Simulation summary

CrTaO4 (I41md), +0.8% biaxial strain in the (110) plane
functional: GGA-PBEsol
m$_{h}$* (harmonic average over directions): 1.843 m₀
max. atomic spin moment m$_{s}$: 2.751 μB
energy relative to the unstrained structure: 1.122 meV/atom
average in-plane stress (σ$_{xx}$ + σ$_{yy}$)/2 (tensile > 0): 2.279 GPa

Fe$_{4}$Co$_{5}$Pt (Cmmm, orthorhombic)
functional: GGA-PBEsol
ΔE$_{f}$: 0.07 eV/atom

trigonal tellurium (P3$_{1}$21, trigonal)
functional: GGA-PBE
C$_{33}$: 63.59 GPa
C$_{44}$: 29.19 GPa
ν$_{H}$: 0.214
longitudinal wave velocity of the polycrystalline aggregate: 2.587 km s⁻¹
transverse acoustic velocity v$_{T}$ in polycrystalline form: 1.560 km s⁻¹
Debye temperature derived from elastic moduli: 157.0 K
experiment: C33 = 70.8 GPa (single crystal), C44 = 31.8 GPa (single crystal), Poisson's ratio = 0.33 (hexagonal), longitudinal speed of sound = 2610 m/s, transverse speed of sound = 1.41 km/s (polycrystal, 98% dense, ultrasonic pulse-echo), Debye temperature = 153 K (low-temperature value)

VMoS$_{2}$Se$_{2}$ (P-6m2, hexagonal), biaxially strained by +2.4% in the (0001) plane
functional: PBE+D3(BJ)
calculated energy band gap: 0.00 eV

W3MoS12 (P4)
functional: GGA-PBEsol
electron band mass: 0.39 m₀

ScGaO$_{3}$ (R3c, rhombohedral)
functional: GGA-PBE
cell volume per atom: 11.0 Å3/atom

Ga2AlB3N6 (P3m1)
functional: GGA-PBE
m$_{h}$* (harmonic average over directions): 0.684 m₀

NaIF2 (R-3m)
functional: HSE06@PBE
calculated energy band gap: 3.87 eV

SiGe (Pmma, orthorhombic), +3.6% uniaxial deformation along [001], cell otherwise fixed
functional: GGA-PBE
⟨d$_{NN}$⟩: 2.433 angstrom
shortest Ge–X distance (X in the first shell): 2.453 angstrom
d$_{max}$ from Ge to its first coordination shell: 2.497 angstrom

Mg$_{6}$CdZnO$_{8}$ (P2/m, monoclinic), biaxially strained by +0.5% in the (010) plane
functional: vdW-DF-C09
energy relative to the unstrained structure: 0.536 meV/atom
average in-plane stress (σ$_{xx}$ + σ$_{yy}$)/2 (tensile > 0): 1.707 GPa

rutile (titanium(IV) oxide), strained +4.5% in shear between [100] and [001]
functional: Buckingham (force field)
energy relative to the unstrained structure: 7.853 meV/atom
shearing stress (τ): 5.514 GPa

TaVC (P-3m1, trigonal)
functional: MACE-MPA-0 (machine-learned potential)
C$_{44}$: 83.34 GPa
ν$_{H}$: 0.318
longitudinal wave velocity of the polycrystalline aggregate: 6.233 km s⁻¹
transverse acoustic velocity v$_{T}$ in polycrystalline form: 3.221 km s⁻¹
Debye temperature derived from elastic moduli: 462.7 K

Si2C3 (I-4m2), +1.2% uniaxial strain along [001]
functional: r2SCAN meta-GGA
avg. transverse strain ε$_{T}$: -0.268 %

Ce$_{3}$SnO$_{8}$ (P4/mmm, tetragonal)
functional: GGA-PBE
remark: doubtful
m$_{h}$* (harmonic average over directions): 1.977 m₀

Li4Au3Cu3Ge2 (Cm), +1.2% biaxial strain in the (010) plane
functional: PET-MAD-S 1.6 (machine-learned potential)
cell volume per atom: 16.4 Å3/atom

Cd$_{8}$Se$_{3}$Te$_{5}$ (Pm, monoclinic), under uniaxial strain of -2.4% in the [010] direction
functional: DFT-LDA
energy relative to the unstrained structure: 2.678 meV/atom
uniaxial stress (tension positive): -1.079 GPa

lithium orthotitanate (Cmcm, orthorhombic), under uniaxial strain of -0.5% in the [001] direction
functional: GLLB-SC
remark: doubtful: the k-points may have missed a band edge, or a crossing of bands
electron band mass: 4.92 m₀

V$_{4}$Fe$_{2}$C (Fd-3m, cubic)
functional: GGA-PBE
max. atomic spin moment m$_{s}$: 0.000 μB

perovskite potassium trifluoromagnesate, under uniaxial strain of +3% in the [110] direction
functional: PBE+D4
energy relative to the unstrained structure: 3.858 meV/atom
uniaxial stress (tension positive): 3.039 GPa

aluminium trifluoride (Pm-3m, cubic), under uniaxial strain of +3% in the [001] direction
functional: GGA-PBEsol
energy relative to the unstrained structure: 8.384 meV/atom
uniaxial stress (tension positive): 8.014 GPa

TiW$_{3}$ (C2/m, monoclinic), +2% uniaxial deformation along [010], cell otherwise fixed
functional: GGA-PBEsol
density of states N(E) averaged over approximately E$_{F}$ ± 0.2 eV: 0.703 states/eV per atom
energy relative to the unstrained structure: 7.082 meV/atom
uniaxial stress (tension positive): 7.371 GPa

PdMg2Zn (P4/mmm)
functional: GGA-PBEsol
density of states N(E) averaged over approximately E$_{F}$ ± 0.2 eV: 0.292 states/eV per atom
average v$_{F}$: 10.56 10⁵ m/s

Li$_{2}$TaTe$_{2}$ (P-4m2, tetragonal)
functional: GGA-PBE
cell volume per atom: 25.1 Å3/atom

MgCdSn$_{2}$O$_{6}$ (R3, rhombohedral)
functional: GGA-PBE
cell volume per atom: 12.5 Å3/atom

La$_{2}$MgO$_{4}$ (I4/mmm, tetragonal)
functional: GGA-PBEsol
density ρ: 6.048 g/cm^3
⟨d$_{NN}$⟩: 2.231 angstrom
lattice parameter a: 4.053 angstrom
c-axis length: 12.23 angstrom
mean distance d$_{avg}$ of the 4 nearest atoms from the Mg site: 2.027 angstrom

In$_{3}$GaO$_{6}$ (R3, rhombohedral), biaxially strained by +1.5% in the (0001) plane
functional: PET-OMat-S (machine-learned potential)
energy relative to the unstrained structure: 5.368 meV/atom
average in-plane stress (σ$_{xx}$ + σ$_{yy}$)/2 (tensile > 0): 4.593 GPa

SnNbMoSe6 (P3m1), at 2 GPa
functional: rev-vdW-DF2
ΔV/V$_{0}$: -4.369 %

ZrTiS$_{2}$Se$_{2}$ (Pm, monoclinic), biaxially strained by +1.2% in the (100) plane
functional: DFT-LDA
calculated energy band gap: 0.00 eV

CsCl-type MgPd (Pm-3m, cubic)
functional: GGA-PBE
density of states N(E) averaged over approximately E$_{F}$ ± 0.2 eV: 0.457 states/eV per atom
average v$_{F}$: 7.908 10⁵ m/s

titanium monosulphide (P-6m2, hexagonal), under uniaxial strain of -2% in the [0001] direction
functional: PET-OMAD-S (machine-learned potential)
remark: without LO-TO splitting
highest phonon wavenumber at q = 0 (without LO–TO splitting): 401 cm⁻¹

MgZnO$_{2}$ (P-4m2, tetragonal), biaxially strained by -1.2% in the (001) plane
functional: GGA-PBE
calculated lowest direct band-gap energy E$_{dir}$: 1.901 eV
experiment: MgZnO2 (alloy, P63mc): band gap = 4.5 eV (film)

niobium(IV) oxide (C2/m, monoclinic)
functional: WC
cell volume per atom: 13.4 Å3/atom
experiment: NbO2 (I41/a): volume = 11.69 Å³/atom (diffraction)